At the HSE06 level, Al3 As1 P1 Sb1 (Imm2) shows a computed electronic band gap of 1.72 eV.
According to rev-vdW-DF2, Ga6 Se7 (P21/m) (at 4 GPa) has a computed electronic band gap of 0.00 eV.
At the LDA level, Hf2 N4 Ti1 V1 (P4mm) (-3.6% uniaxial strain along [100]) shows a computed electronic band gap of 0.00 eV.
According to r²SCAN, cadmium diphosphide (I4122) has a computed electronic band gap of 0.98 eV. As measured, CdP2 (P43212) has a band gap of 2.06 eV (single crystal, 300 K).
According to GW (G₀W₀@PBE), ScGaN2 (P3m1) has a computed electronic band gap of 2.88 eV.
According to PBE, B2 Ga1 N2 P1 (P3m1) has a computed electronic band gap of 0.79 eV.
At the HSEsol level, Cu2PbZrS4 (Pm) shows a computed electronic band gap of 0.74 eV.
According to HSE06@PBE, SiO2 (Ima2) (-1.6% biaxial strain in the (001) plane) has a computed electronic band gap of 7.45 eV. Experimentally, unstrained SiO2 (quartz, P3121) has a band gap of 9.0 eV (approximate).
At the LDA level, Hf1 Mo3 N4 (P4/mmm) shows a computed electronic band gap of 0.00 eV.
According to LAK, Hg1 Pb1 Te2 (R-3m) (at 2 GPa) has a computed electronic band gap of 0.00 eV.
At the GW (G₀W₀@PBE) level, C2 Si1 Sn1 (P63mc) (+4.5% shear strain between [1-100] and [0001]) shows a computed electronic band gap of 1.64 eV.
At the PBEsol level, Al2 Ga2 In1 Sb5 (Imm2) (+2% biaxial strain in the (100) plane) shows a computed electronic band gap of 0.00 eV.
At the HSE06@PBE level, Al2 Ga1 In1 O6 (R3) (+1.6% uniaxial strain along [0001]) shows a computed electronic band gap of 4.52 eV.
According to r²SCAN, Cd3 Hg1 S4 (P3m1) has a computed electronic band gap of 0.94 eV.
According to LDA, Ge3 Se4 Sn1 (Pm) (+1.12% shear strain between [010] and [001]) has a computed electronic band gap of 0.52 eV.
According to BLYP, a two-dimensional structure of S2 Se2 Sn1 Ti1 has a computed electronic band gap of 0.00 eV.
According to HSEsol, Cd2SeTe (R3m) has a computed electronic band gap of 0.86 eV.
At the HSE06@PBE level, hexagonal gallium mononitride (at 8 GPa) shows a computed electronic band gap of 3.53 eV. Measurements on GaN (2H, P63mc) at ambient pressure find a band gap of 3.5 eV (2 K, gap at Gamma).
According to mBJ, Cd1 Mg1 S4 Zn2 (P3m1) has a computed electronic band gap of 3.19 eV.
At the PBE+U level, Cs1 F6 K1 Mn1 (F-43m) (on the lattice of CsRbMnF6) shows a computed electronic band gap of 3.31 eV.
According to PBE, B2 MgAg (Pm-3m) (at 2 GPa) has a computed electronic band gap of 0.00 eV. When MgAg (Pm-3m) at ambient pressure is measured, the band gap is 0 eV (metallic, no gap).
At the revTPSS level, B4PSb3 (Amm2) shows a computed electronic band gap of 0.32 eV.
According to LDA, In1 N2 Sc1 (P4/mmm) (-1% uniaxial strain along [110]) has a computed electronic band gap of 0.47 eV.
According to PBEsol, Cd2 S3 Sn1 (P-3m1) has a computed electronic band gap of 0.00 eV.
According to HSE06@PBE, NaLi2F3 (Immm) (at 4.5 GPa) has a computed electronic band gap of 10.27 eV.
At the SCAN level, C3 Si2 Ti1 (P3m1) shows a computed electronic band gap of 0.87 eV.
At the PBE0@PBE level, Ge1 O8 Si2 Zr1 (P2/m) (-1% biaxial strain in the (100) plane) shows a computed electronic band gap of 4.14 eV.
At the PBEsol level, C1 Si4 (C2/m) shows a computed electronic band gap of 0.00 eV. As measured, Si0.8C0.2 (alloy, amorphous) has a band gap of 2.0 eV (film, plasma-deposited from SiH4 and C2H4).
At the PBEsol level, Cd1 Mn1 Se1 Te1 (R3m) (no spin) shows a computed electronic band gap of 0.00 eV.
At the r²SCAN level, Al6 As5 Ga1 Sb2 (R3m) (+0.8% biaxial strain in the (0001) plane) shows a computed electronic band gap of 0.48 eV.
According to r²SCAN, Cu2 S3 Se1 Sn1 Zn1 (P1) (+1.2% uniaxial strain along [010]) has a computed electronic band gap of 0.38 eV.
According to LDA, N3 Sc2 Y1 (P-3m1) (-0.5% biaxial strain in the (0001) plane) has a computed electronic band gap of 0.00 eV.